Calculated properties

tetragonal HfTiC<sub>2</sub> (110) (No. 123), 4.5 Å film | PW91 (remark: doubtful) | E<sub>vac</sub> − E<sub>F</sub> 3.4 eV
orthorhombic In<sub>2</sub>Al<sub>3</sub>As<sub>3</sub>P<sub>2</sub> (No. 44) | MACE-MPA-0 (machine-learned potential) | G<sub>VRH</sub> 32.74 GPa | Young's modulus E in the Hill approximation 85.76 GPa | highest zone-center phonon frequency of the computed cell 397.0 cm-1 | ΔE<sub>mix</sub> vs. Imm2 In<sub>2</sub>Al<sub>3</sub>P<sub>5</sub> and Imm2 In<sub>2</sub>Al<sub>3</sub>As<sub>5</sub> -2.712 meV per atom | Poisson's ratio (Voigt–Reuss–Hill average) 0.310 | Vickers hardness H<sub>V</sub> from an empirical formula 4.943 GPa
monoclinic HfTi<sub>2</sub>Si<sub>3</sub>C<sub>6</sub> (010) (No. 8), 4.8 Å film | GGA-PBEsol | valence band maximum below the vacuum level 4.3 eV
face-centered cubic Ti (110), 17.2 Å film | spline MEAM (force field) | surface formation energy 1.7 J/m² [measured: Ti (P63/mmc): mean surface energy 1.7 J/m²]
3R-MoS<sub>2</sub> (No. 160), nanosheet, 2 layers | r²SCAN (remark: doubtful) | electron affinity (EA) 4.3 eV [measured: MoS2 (P63/mmc): electron affinity 4 eV]
orthorhombic Al<sub>2</sub>In<sub>2</sub>PAs<sub>2</sub>Sb (No. 65) | r²SCAN | heat of formation -0.1 eV/atom
Hf3TiCN3 (P4mm), Nb substituting for Hf (next to 4 C and 2 N), 16.7% Nb | rSCAN | N(E) within ~0.4 eV of E<sub>F</sub> 0.323 states/eV per atom
In2GaAs3 (P3m1), (11-20) surface, 6.3 Å film | r²SCAN (remark: doubtful: it includes the strain energy of another functional's geometry) | surface formation energy 0.6 J/m²
rhombohedral Ga<sub>3</sub>AlO<sub>6</sub> (No. 146) | AM05 | V/N 10 Å³/atom
cubic InN (No. 216) | AM05 | bulk modulus K 123 GPa [measured: InN (wurtzite, P63mc): bulk modulus 139 GPa (X-ray)]
monoclinic Li<sub>2</sub>HfO<sub>3</sub> (100) (No. 12), 14.0 Å film | HSE06@PBE | electron affinity (EA) 1.1 eV
γ-InSe (No. 160), nanosheet, 1 layer | HSE | calculated E<sub>g</sub>^dir 2.489 eV [measured: bulk InSe (rhombohedral, R3m): smallest direct gap 1.35 eV]
trigonal Li<sub>2</sub>F (11-20) (No. 164), 4.3 Å film | SevenNet-0 (machine-learned potential) | surface formation energy 0.3 J/m²
monoclinic Li<sub>3</sub>Al<sub>2</sub>GaO<sub>6</sub> (No. 12), neutral Ga<sub>Al</sub> center, 48-atom cell, from the pure elements | r²SCAN | E<sub>form</sub> 3.2 eV
BiTeI (P63mc), sheet, 2 layers | r²SCAN+D4 | harmonic mean of the directional hole effective masses 0.903 m₀
orthorhombic FeNiB (110) (No. 69), 3.6 Å film | GGA-PBEsol | magnetization M 0.8 Bohr magnetons per atom
tetragonal ZrCoNiSi<sub>2</sub> (No. 119), Ta<sub>Zr</sub> center, 1 in 5 | GGA-PBE | N(E) within ~0.4 eV of E<sub>F</sub> 0.653 states/eV per atom | spin polarization near E<sub>F</sub> 2.53 % | maximum site-projected spin moment 0.303 μ_B
orthorhombic Co<sub>6</sub>Fe<sub>4</sub>NiPt (No. 42) | PW91 (remark: doubtful: it includes the strain energy of another functional's geometry) | ΔE<sub>mix</sub> vs. Pmm2 Co<sub>3</sub>Fe<sub>2</sub>Ni and Pmm2 Co<sub>3</sub>Fe<sub>2</sub>Pt -2.572 meV per atom
ε-GaTe, nanosheet, 3 layers | PBE+D3(BJ) | electron affinity (EA) 4.1 eV
rhombohedral BiSbTe<sub>3</sub> (No. 160), nanosheet, 3 layers | PET-OMat-S+D3(BJ) (machine-learned potential) | cleavage energy E<sub>cl</sub> 0.4 J/m²
VSi3C4 (P3m1), B substituting for C (site 3 of 4), 1 in 16 | GGA-PBEsol | N(E) within ~0.4 eV of E<sub>F</sub> 0.274 states/eV per atom | spin polarization near E<sub>F</sub> 28.90 % | net spin magnetic moment per cell 1.91 μ_B | maximum site-projected spin moment 0.515 μ_B
orthorhombic TiTaGe<sub>2</sub>Si<sub>2</sub> (110) (No. 22), 8.4 Å film | GGA-PBEsol | E<sub>vac</sub> − E<sub>F</sub> 4.3 eV
tetragonal TaSiAs (100) (No. 129), 10.4 Å film | r²SCAN | E<sub>vac</sub> − E<sub>F</sub> 4.5 eV
trigonal NbGaC<sub>2</sub> (11-20) (No. 164), 3.5 Å film | GGA-PBEsol (remark: doubtful: the gap is so narrow that the bands may be crossed or inverted) | calculated E<sub>g</sub>^dir 0.255 eV
monoclinic W<sub>2</sub>Mo<sub>2</sub>Te<sub>5</sub>SSe<sub>2</sub> (No. 8), Sb<sub>Te</sub> center (site 4 of 5), 1 in 10 | rVV10 (remark: doubtful) | net spin magnetic moment per cell 0.360 μ_B | maximum site-projected spin moment 0.050 μ_B
orthorhombic HfTaNbC<sub>3</sub> (010) (No. 44), 4.5 Å film | GGA-PBEsol | E<sub>vac</sub> − E<sub>F</sub> 3.3 eV
monoclinic GeSi<sub>3</sub>O<sub>8</sub> (No. 10) | optB86b-vdW | heat of formation -2.6 eV/atom
trigonal SnSSe (No. 156), Nb<sub>Sn</sub> center (site 2 of 2), 12.5% Nb | PBE+D3(BJ) (remark: doubtful: the moment doesn't fit the electron count, so bands are partly filled on this k-mesh) | net spin magnetic moment per cell 0.556 μ_B | maximum site-projected spin moment 0.181 μ_B
monoclinic ZnWO<sub>4</sub> (No. 15) | CHGNet 0.3.0+D3(BJ) (machine-learned potential) | V/N 12 Å³/atom [measured: ZnWO4 (P2/c): volume 11.07 Å³/atom (293 K, diffraction)]
rhombohedral CoZnAsBr (No. 160) | RPBE | N(E) within ~0.2 eV of E<sub>F</sub> 0.346 states/eV per atom | average Fermi velocity 3.583 10⁵ m/s
rhombohedral CaPbTe<sub>2</sub> (11-20) (No. 166), 9.0 Å film | PBE0@PBE | electron affinity (EA) 2.7 eV
rhombohedral Sc<sub>2</sub>In<sub>2</sub>AlN<sub>5</sub> (No. 160) | PET-OMat-S (machine-learned potential) | G<sub>VRH</sub> 111.9 GPa | Young's modulus E in the Hill approximation 279.9 GPa | elastic stiffness c11 354.2 GPa | elastic stiffness c12 123.1 GPa | elastic stiffness c13 85.00 GPa | elastic stiffness c33 389.1 GPa